Calculated properties

Compound  Symmetry  Theory  Frequency of the lowest Γ-point optical mode (negative values denote imaginary frequencies) [cm⁻¹]  Average κL at room temperature [W/mK]  κ_lat ⊥ c at room temperature [W/mK]  Lattice thermal conductivity parallel to c (300 K) [W/mK]  Average lattice thermal conductivity of the isotopically pure crystal at room temperature [W/mK]  lab value
GeO2  I4/m  r²SCAN  142.3  27.07  18.73  43.75  27.92  GeO2 (P42/mnm): thermal conductivity 52.9 W/(m K) (film, 1100 nm, along c, 300 K, time-domain thermoreflectance)